Calculated properties

In the lab, PbCs4Br6 (R-3c) shows a = 13.73, c = 17.32 Å (trigonal, hexagonal setting, powder X-ray diffraction). Within r²SCAN, zero-dimensional perovskite PbCs4Br6 is found to have a unit-cell edge length a of 13.832 Å and a c of 17.425 Å.